Calculated properties

| compound | symmetry | case | experiment | theory | remark | result |
|---|---|---|---|---|---|---|
| LiHSe | P-1, No. 2 | cell parameters taken from InHSe | - | HSE06+D3(BJ) | - | calculated VBM–CBM gap 2.55 eV |
| TaPd4 intermetallic | I4/m, No. 87 | - | - | MACE-MPA-0 (machine-learned potential) | - | E_form -0.42 eV per atom |
| CV2 | P-3m1, No. 164 | +2% strain applied along the [0001] axis | - | DFT-r2SCAN | - | mean density of states in a window of roughly ±0.2 eV centred on EF 0.395 states/eV per atom; mean magnitude of the group velocity on the Fermi surface 2.306 10⁵ m/s; strain energy 5.677 meV atom⁻¹; uniaxial tensile stress (negative in compression) 8.398 GPa |
| Nb4C2SeSTe2 | Cm, No. 8 | - | - | rev-vdW-DF2 | - | mean density of states in a window of roughly ±0.4 eV centred on EF 0.277 states/eV per atom |
| NiAg4Sn | C2/m | - | - | HSEsol | - | mean density of states in a window of roughly ±0.2 eV centred on EF 0.277 states/eV per atom |
| V3Zn6Al2Ga | C2/m | at 8 GPa | - | BEEF-vdW | - | cell volume per atom 13.5 Å³ per atom |
| NbPt2Cu intermetallic | Pmmm, No. 47 | - | - | HISS+SOC | - | cell volume per atom 14.7 Å³ per atom |
| cesium lithium manganese telluride CsLiMnTe2 | I-4m2, No. 119 | +1.6% (001) biaxial strain, out-of-plane dimension fixed | - | HSEsol | not the ground state; without LO-TO splitting | highest Γ-point phonon frequency 307 1/cm |
| TaNbMo4 | P-3m1 | - | - | DFT-r2SCAN | - | cell volume per atom 16.3 Å³ per atom |
| Si3C | P3m1 | at 15 GPa | - | DFT-r2SCAN | - | cell volume per atom 13.0 Å³ per atom |
| silver tantalum niobium oxide Ag2TaNb5O16 | P1, No. 1 | - | - | DFT-PBEsol | - | cell volume per atom 12.4 Å³ per atom |
| hafnium indium nitride HfIn3N4 | Pm-3m, No. 221 | - | - | rVV10 | - | mean density of states in a window of roughly ±0.2 eV centred on EF 0.279 states/eV per atom |
| WAl2 intermetallic | Cmcm, No. 63 | 6 GPa | - | DFT-HSE06 | - | mean density of states in a window of roughly ±0.2 eV centred on EF 0.161 states/eV per atom |
| Ge2Si5C | Pmm2, No. 25 | - | - | DFT-HSE06 | without LO-TO splitting | highest Γ-point phonon frequency 732 1/cm |
| molybdenum ruthenium phosphide MoRuP | P-62m, No. 189 | - | - | DFT-r2SCAN | - | mass density 9.335 g/cm^3; mean NN distance 2.344 Å; cell parameter a 6.028 Å; c-axis lattice parameter 3.866 Å; average of the 15 shortest interatomic distances from the Mo site 2.860 Å |
| lanthanum gold zinc silicide La2AuZnSi2 | P-6m2, No. 187 | - | - | DFT-PBEsol | - | E_form -0.75 eV per atom |
| Rb2AgZrOF5 | I4mm, No. 107 | - | - | optPBE-vdW | - | E_form -2.97 eV per atom |
| NiSn | P63/mmc | +1.5% uniaxial strain along [0001], other dimensions held | - | WC | - | mean density of states in a window of roughly ±0.2 eV centred on EF 0.535 states/eV per atom; mean magnitude of the group velocity on the Fermi surface 6.809 10⁵ m/s |
| chalcopyrite LiInS2 | - | - | LiInS2 (Pna21): highest zone-centre phonon 400 cm⁻¹ (at room temperature, by infrared reflectivity, on a single crystal) | DFT-r2SCAN | without LO-TO splitting | highest Γ-point phonon frequency 373 1/cm |
| rhenium nitride Re3N | P-6m2, No. 187 | - | - | WC | - | calculated VBM–CBM gap 0.00 eV |
| CsTl2InCl6 | R3 | - | - | PET-OMat-S (machine-learned potential) | without LO-TO splitting | highest Γ-point phonon frequency 244 1/cm |
| LuTi2Ga4 intermetallic | I4/mmm, No. 139 | +1.2% strain applied along the [001] axis | - | HSE12+SOC | - | cell volume per atom 17.3 Å³ per atom |
| Ta4NiIr7 intermetallic | C2/m, No. 12 | (001)-plane biaxial strain: +2% | - | DFT-HSE06 | - | mean density of states in a window of roughly ±0.4 eV centred on EF 0.362 states/eV per atom; strain energy 18.63 meV atom⁻¹; avg. in-plane stress (+ = tension) 9.749 GPa |
| ScZrCoZn | P4mm | +1.5% shear strain between [001] and [100] | - | PBEsol+SOC | - | total magnetic moment per atom 0.14 μB/atom |
| Mg2CdSc6In3 | C2/m | +1.2% biaxial strain in the (100) plane | - | DFT-PBEsol | - | mean density of states in a window of roughly ±0.4 eV centred on EF 0.891 states/eV per atom; strain energy 1.949 meV atom⁻¹; avg. in-plane stress (+ = tension) 1.002 GPa |
| Rb2MnGeS4 | I-42m, No. 121 | - | - | DFT-r2SCAN | - | maximum phonon frequency at Γ (simulation cell) 385.8 1/cm; maximum atom-resolved spin moment 4.409 Bohr magnetons |
| wurtzite BP | P6_3mc, No. 186 | +1.6% strain applied along the [11-20] axis | BP (F-43m): smallest direct gap 4.25 eV (film, photo- and electroreflectance) | DFT-HSE06 | - | calculated Eg (direct) 3.443 eV |
| Ca2Au4ZnGaIn2 | C222, No. 21 | cell parameters taken from Ba2Au4ZnGaIn2 | - | HISS | - | calculated VBM–CBM gap 0.00 eV |
| W8AlGa3 | Immm | - | - | PET-MAD-S 1.6 (machine-learned potential) | - | polycrystalline transverse sound velocity 2.642 km/s; elastic Debye temperature θD 352.3 K |
| In3Al3As5Sb | Cm | - | - | DFT-r2SCAN | - | cell parameter a 13.93 Å; b 4.223 Å; c-axis lattice parameter 11.96 Å; mass density 4.806 g/cm^3; mean NN distance 2.532 Å; lattice angle β of the conventional cell 115.2 ° |
| magnesium cadmium oxide Mg2CdO3 | Immm, No. 71 | - | - | DFT-HSE06 | - | cell volume per atom 10.7 Å³ per atom |
| LuYBi2 | C2/m | - | - | r2SCAN+SOC | - | cell volume per atom 30.5 Å³ per atom |